Simulation summary

[rVV10] orthorhombic SiH3I (#31), at 4.5 GPa (remark: without LO-TO splitting): highest Γ-point phonon frequency = 2240 1/cm
[r²SCAN+D3(BJ)] PtTa2S4Se2 (C2/m): theoretical density = 7.694 g/cm³, mean nearest-neighbor separation = 2.423 Å, a = 12.19 Å, b = 3.305 Å, unit-cell edge length c = 9.964 Å, lattice angle β of the conventional cell = 114.9 deg
[DFT (LDA)] orthorhombic barium tungsten oxide Ba2WO5 (#62), +3% uniaxial strain along [001], other dimensions held: calculated electronic band gap = 2.73 eV; vs observed: unstrained Ba2WO5 (Pnma): band gap = 3.9 eV (powder, UV-vis diffuse reflectance)
[HSE06+D3(BJ)] trigonal Sn2TeSe6 (#162): bulk modulus K = 38 GPa
[DFT-PBEsol] rhombohedral Cd4ZnS2Se3 (#160), +1% biaxial strain in the (0001) plane: mean atomic volume = 25.9 A^3/atom
[optPBE-vdW] Zn2Cd3SeS4 (Cm): calculated electronic band gap = 1.06 eV
[DFT-PBEsol] monoclinic In2CdSiAs3P (#8): bulk modulus K = 64 GPa
[MACE-MPA-0 (machine-learned potential)] tetragonal intermetallic SrCaLa2Pt (#123) (remark: without LO-TO splitting): highest Γ-point phonon frequency = 204 1/cm
[DFT-PBEsol] tetragonal barium manganese antimonide BaMn2Sb2 (#139), +2% uniaxial strain along [100] (remark: not the ground state): magnetic moment per atom = 1.43 μB per atom
[DFT (LDA)] hexagonal intermetallic AuCd5 (#189): mean atomic volume = 18.6 A^3/atom
[MS-PBEl] Cu2HgGeSTe2Se (Cm), on the lattice of Cu2HgSiSTe2Se: density of states within about 0.2 eV of the Fermi energy = 0.075 states/eV per atom
[DFT-PBEsol] orthorhombic ZnMgHg4Se4Te2 (#21): mean atomic volume = 28.9 A^3/atom
[DFT (r2SCAN)] ZnTlAlSeS2Te (P1): E_form = -0.68 eV atom⁻¹
[DFT-PBEsol] monoclinic scandium indium aluminum nitride ScIn2AlN4 (#10) (remark: without LO-TO splitting): highest Γ-point phonon frequency = 635 1/cm
[AM05] tetragonal silver tin antimonide Ag4SnSb (#123), +1.5% biaxial strain in the (110) plane, other dimensions held: density of states within about 0.2 eV of the Fermi energy = 0.335 states/eV per atom, elastic strain energy = 5.334 meV/atom, average in-plane stress (tensile positive) = 2.843 GPa
[DFT (r2SCAN)] Zr2Al3Ge (Pmm2) (remark: without LO-TO splitting): highest Γ-point phonon frequency = 473 1/cm
[Stillinger-Weber (force field)] rhombohedral Zn3HgSe3Te (#160) (remark: without LO-TO splitting): highest Γ-point phonon frequency = 321 1/cm
[DFT-PBEsol] orthorhombic intermetallic Ba2SrY (#47): lowest zone-centre optic mode frequency (negative when imaginary) = 21.79 1/cm
[DFT-PBEsol] Ti2VSi6 (C222): calculated electronic band gap = 0.00 eV
[DFT (r2SCAN)] AlPtCu4 (F-43m): mean atomic volume = 12.6 A^3/atom
[DFT-PBEsol] full-Heusler Fe2TiGe (remark: without LO-TO splitting): highest Γ-point phonon frequency = 301 1/cm
[DFT-PBEsol] tetragonal Ir2LuB2N (#139): density of states within about 0.4 eV of the Fermi energy = 0.200 states/eV per atom, Γ-point frequency of the computational cell's topmost phonon branch = 1238 1/cm
[optB88-vdW] Sr2CaPbTe4 (P2/m) (remark: doubtful: it includes the strain energy of another functional's geometry): E_form = -1.46 eV atom⁻¹
[DFT (r2SCAN)] monoclinic intermetallic Mg4PtAu3Ga2 (#5): theoretical density = 9.211 g/cm³, mean nearest-neighbor separation = 2.637 Å, a = 8.925 Å, b = 5.479 Å, unit-cell edge length c = 8.545 Å, lattice angle β of the conventional cell = 118.1 deg